First-principles data

1. LaGaH4F2 [I4/mmm]: HSE calculated minimum direct band gap 3.795 eV, harmonic average of the effective mass of holes over crystal directions 0.489 m_e
2. Sr2ScIn3O8 [R-3m], on the lattice of Sr2In3GaO8: HSE calculated minimum direct band gap 3.719 eV
3. Sn4Se3SC4N4F4 [Pm, no. 6]: GW (G₀W₀@PBEsol) calculated minimum direct band gap 4.178 eV
4. SiI3At [Pmn2_1, no. 31]: r2SCAN+D3(BJ) calculated minimum direct band gap 2.426 eV
5. Ag2Al2S3Te [C2, no. 5]: HSE calculated minimum direct band gap 2.656 eV
6. C3H6N8 [P-1, no. 2], under an applied pressure of 0.5 GPa: HSE06+D3(BJ) calculated minimum direct band gap 5.255 eV
7. marcasite FeS2: GW (G₀W₀@PBE) calculated minimum direct band gap 1.322 eV
8. coesite (SiO2): DSH calculated minimum direct band gap 10.31 eV [experimental value: SiO2 (P42/mnm): optical gap = 8.75 eV (single crystal, 290 K, optical absorption threshold)]
9. K2InScI6 [R3, no. 146]: rSCAN calculated minimum direct band gap 2.293 eV
10. C7H10O5 [P2_1, no. 4]: HSE06+D3(BJ) calculated minimum direct band gap 6.447 eV
11. UO2H2 [R-3m]: HSE06+D3(BJ) calculated minimum direct band gap 4.154 eV
12. Co4P4Se3S [R3, no. 146], constrained to the Rh4P4Se3S lattice: r²SCAN calculated minimum direct band gap 1.251 eV